GFN1-xTB (tight binding) run on Ga5P2As3 (space group No. 44), +1% axial strain in the [010] direction finished: atomic volume = 23.4 Å³ per atom
rVV10 run on Ge2Ga2S5 (space group No. 164) finished: theoretical density = 4.076 g/cc, ⟨d_NN⟩ = 2.562 Å, lattice parameter a = 3.718 Å, lattice constant c = 15.14 Å, average distance from the S site to the atoms in its nearest-neighbour shell = 2.640 Å
PBE run on Mg3Co2Ga (space group Fd-3m) finished: lattice parameter a = 11.49 Å
PET-OMat-S (machine-learned potential) run on MnFePd6 (space group P4/mmm), +0.75% biaxial strain in the (001) plane finished: strain-induced change in total energy = 0.793 meV/atom, mean in-plane stress σ_∥ (positive = tensile) = 1.113 GPa
PBE run on fcc iridium, under 3 GPa pressure finished: atomic volume = 14.4 Å³ per atom [observed: Ir (Fm-3m) at ambient pressure: volume = 14.15 Å³/atom (diffraction)]
rev-vdW-DF2 run on GeSn3S4 (space group No. 8), under 2 GPa pressure finished: lattice parameter a = 5.704 Å, cell parameter along the b axis = 5.654 Å, lattice constant c = 11.62 Å, theoretical density = 5.050 g/cc, ⟨d_NN⟩ = 2.568 Å, average distance from the S site to the atoms in its nearest-neighbour shell = 2.701 Å
PET-OMAD-S (machine-learned potential) run on lithium bismuthide (space group No. 194) finished: atomic volume = 20.6 Å³ per atom
r2SCAN+rVV10 run on β-tin-type InSb (space group I-4m2), +0.5% biaxial strain in the (001) plane finished: density of electronic states g(E) within roughly 0.2 eV on either side of the Fermi level = 0.389 states/eV per atom, Fermi velocity averaged over the Fermi surface = 12.57 10⁵ m/s
PBEsol run on wurtzite aluminum antimonide, (0001) in-plane biaxial strain of -4.5%, no out-of-plane cell relaxation (remark: without LO-TO splitting) finished: highest-frequency Γ mode without LO–TO splitting = 353 cm^-1 [observed: unstrained AlSb (F-43m): highest zone-centre phonon = 319 cm⁻¹ (infrared reststrahlen reflectivity)]
PBE run on lead iron tantalate (space group No. 25), (010) biaxial strain, ε = +1% (remark: not the ground state) finished: lattice parameter a = 4.021 Å, cell parameter along the b axis = 8.198 Å, lattice constant c = 4.107 Å, theoretical density = 9.165 g/cc, ⟨d_NN⟩ = 2.047 Å, d_min(Pb–first shell) = 2.455 Å
r2SCAN+rVV10 run on Cd4SSe2Te (space group Pmm2) (remark: doubtful: it includes the strain energy of another functional's geometry) finished: E_f = -0.58 eV atom⁻¹
MACE-MPA-0 (machine-learned potential) run on LaScTa2O8 (space group I-4) finished: E_f = -3.30 eV atom⁻¹
SevenNet-l3i5 (machine-learned potential) run on RbKNb2O6 (space group No. 123), -0.8% axial strain in the [001] direction finished: strain-induced change in total energy = 0.961 meV/atom, stress along the uniaxial loading direction (positive for tension) = -2.865 GPa
r2SCAN run on HfTaGeO6 (space group No. 44), under 10 GPa pressure finished: lattice parameter a = 3.480 Å, cell parameter along the b axis = 4.920 Å, lattice constant c = 10.33 Å, theoretical density = 9.913 g/cc, ⟨d_NN⟩ = 2.080 Å, d_min(O–first shell) = 2.037 Å
SevenNet-l3i5+D3(BJ) (machine-learned potential) run on SnZnO2 (space group No. 99) (remark: doubtful: the cell is unstable against strain in DFT) finished: c11 = 98.25 GPa, c12 = 75.38 GPa, c13 = 7.90 GPa, c33 = 15.99 GPa, c44 = -4.05 GPa
PBE run on Rb3PtO2 (space group No. 136) finished: atomic volume = 26.5 Å³ per atom
HSEsol run on HfTiO4 (space group I-4m2), +2.4% biaxial strain in the (001) plane finished: calculated minimum direct band gap = 3.928 eV
LDA run on ScZnAlO4 (space group No. 160), (0001) biaxial strain, ε = -1.5% finished: average electron effective mass = 0.43 m_0
PBE run on tantalum arsenide (space group No. 109), (110) in-plane biaxial strain of +3%, no out-of-plane cell relaxation finished: calculated bandgap = 0.00 eV
PBEsol run on Mg2SO (space group P4/mmm), +1% biaxial strain in the (001) plane, other dimensions held finished: ⟨d_NN⟩ = 2.378 Å, d_min(S–first shell) = 2.378 Å, longest S bond length in the first coordination shell = 2.429 Å
PBEsol0 run on gallium niobate (space group No. 119) finished: calculated minimum direct band gap = 4.176 eV
PBEsol run on Hf2ZrNiSi4 (space group Pm) finished: atomic volume = 16.0 Å³ per atom
SCAN run on TaNbCo4 (space group No. 216), nonmagnetic calculation (remark: doubtful: it includes the strain energy of another functional's geometry) finished: energy difference ΔE relative to the calculation started from ferromagnetic (FM) order = 55.79 meV per Co atom
MACE-MPA-0 (machine-learned potential) run on LiBiHf2O6 (space group No. 225) finished: bulk modulus K = 172 GPa